DFT results

When ErTi2Ga4 (I4/mmm) is calculated with MS-B86bl, the net magnetization is 0.41 μ_B/atom. As measured, it has a saturation moment per atom of 1.286 μB (magnetisation). When FeB (Cmcm) (+1.5% uniaxial strain along [010], other dimensions held) is calculated with DFT-LDA, the net magnetization is 0.55 μ_B/atom. In experiments on unstrained FeB (Pnma), the saturation moment per atom is 0.56 μB (extrapolated to 0 K). We ran rMS-RPBEl on CoPtO4 (I4_1md) (spins ferromagnetic) and found that its net magnetization is 0.16 μ_B/atom. We ran r2SCAN meta-GGA on Mn2Co3NiAu2N (Fmm2) (-2.25% biaxial strain in the (001) plane) and found that its net magnetization is 1.40 μ_B/atom.